crystal  space group  case  theory  remark  calculated Eg [eV]  measured
SnS2  R-3m  +1.6% biaxial strain in the (0001) plane, other dimensions held  HSE06+D3(BJ)  -  2.04  unstrained SnS2 (2H, P-3m1): band gap = 2.2 eV (indirect)
trigonal BeSrSbH  P3m1, #156  uniaxial strain ∥ [0001]: -3%  SOGGA11  -  1.50  -
trigonal ordered Mg0.75Zn0.25O  P3m1, #156  uniaxial strain ∥ [0001]: +2%, transverse dimensions constant  DFT (r2SCAN)  -  2.61  -
Ga3AlAsSb3  Pmm2  -  HLE17  -  0.29  -
orthorhombic Cu2BaSi  Pmmn, #59  cell parameters taken from BaNi2Si  DFT (r2SCAN)  -  0.00  -
trigonal CdCa2P2  P3m1, #156  -  SCAN  -  1.18  CdCa2P2 (Cmc21): optical gap = 1.98 eV (at an unstated temperature, by optical measurements)
rhombohedral ordered GaP0.25Sb0.75  R3m, #160  -  rSCAN  -  0.00  -
monoclinic NaS  C2/m, #12  -  DFT (PBEsol)  -  1.26  -
rhombohedral CuScS2  R3m, #160  -  DD-PBE0+SOC  -  1.30  CuScS2 (P3m1): band gap = 2.05 eV (powder, diffuse reflection spectroscopy)
tetragonal ordered Si0.875Sn0.125  I-42m, #121  -  hybrid DFT (HSE06)  -  1.02  -
PtO2  P63mc  +2% biaxial strain in the (0001) plane, other dimensions held  HSE06+D3(BJ)  -  2.76  PtO2 (P-3m1): band gap = 1.3 eV (film, optical)
W3Mo3Al2C4  P-3m1  -  hybrid DFT (HSE06)  -  0.00  -
trigonal SnGe4Si7  P3m1, #156  -  GFN1-xTB (tight binding)  doubtful: the gap is so narrow that the bands may be crossed or inverted  0.11  -
rhombohedral Sb4Al3PAs6  R3m, #160  -  r2SCAN+D3(BJ)  -  0.00  -
monoclinic AlIn3SbPAs2  Cm, #8  -  hybrid DFT (HSE06)  -  0.46  -
monoclinic VTeSe  P2/m, #10  -  HSE06+D3(BJ)  -  0.00  -